Calculated properties

[r2SCAN meta-GGA] CaCu5-type ThCo5: formation energy = -0.04 eV/atom; vs experimental value: formation enthalpy -102 kJ/mol (give or take 0.024, by direct synthesis calorimetry)
[r2SCAN meta-GGA] ZrTiNbO6 (#14): formation energy = -3.25 eV/atom
[r2SCAN meta-GGA] NaCa2Ta3O10 (#4): formation energy = -3.16 eV/atom
[r2SCANh] CuAl2Sn2As5 (#5): formation energy = -0.32 eV/atom
[r2SCAN meta-GGA] Ba4Nd2Cu5TaO14 (Pmm2): formation energy = -2.35 eV/atom
[r2SCAN meta-GGA] Hf3Zr3W4N6S8Cl4F2 (P3): formation energy = -1.75 eV/atom
[r2SCAN+rVV10] NaTeOF5 (P-1): formation energy = -2.22 eV/atom
[r2SCAN meta-GGA] Ag15HgMoO4(AsO4)(SO4)2Te4 (#1): formation energy = -0.77 eV/atom
[r2SCAN meta-GGA] BaPt3Al2 (#191): formation energy = -1.03 eV/atom
[HSE06 hybrid DFT] Ca2AgAsSe (#194): formation energy = -1.35 eV/atom
[r2SCAN+rVV10] Ca3CdZnAs2S2 (R3m): formation energy = -1.49 eV/atom
[r2SCAN meta-GGA] Y5Cu4Bi3 (#164): formation energy = -0.63 eV/atom